First-principles data

Ti₈ON₃ (C2/m, no. 12)
functional: r2SCAN meta-GGA
volume per atom: 12 Å^3/atom

PbTi₃O₇ (P2₁/m, no. 11)
functional: HSE06 hybrid DFT
volume per atom: 12 Å^3/atom

Pr7Ni3 (P63mc)
functional: BEEF-vdW
volume per atom: 28 Å^3/atom

PtSbP (Pbca, no. 61), without spin polarization
functional: r2SCAN+rVV10
volume per atom: 19 Å^3/atom

Ba₃OTe₂ (Pnma, no. 62)
functional: r2SCAN+rVV10
volume per atom: 36 Å^3/atom

Ba6Au3Sb (P21/m)
functional: r2SCAN meta-GGA
volume per atom: 42 Å^3/atom

Ba2YInSe5 (Cmc21)
functional: r2SCAN+rVV10
volume per atom: 30 Å^3/atom
experimental value: volume = 29.37 Å³/atom (153 K, diffraction)

La₃Si₄ (Immm, no. 71)
functional: r2SCAN meta-GGA
volume per atom: 24 Å^3/atom

Ag₂BeSiTe₄ (I4̄2m, no. 121)
functional: r2SCAN meta-GGA
volume per atom: 28 Å^3/atom

ThRu₃Si₂ (P6/mmm, no. 191)
functional: r2SCAN meta-GGA
volume per atom: 16 Å^3/atom

Cu₂HgGeSeS₃ (Pmn2₁, no. 31)
functional: r2SCAN meta-GGA
volume per atom: 21 Å^3/atom

SrMg₉Pt₂ (I4₁/amd, no. 141)
functional: r2SCAN meta-GGA
volume per atom: 22 Å^3/atom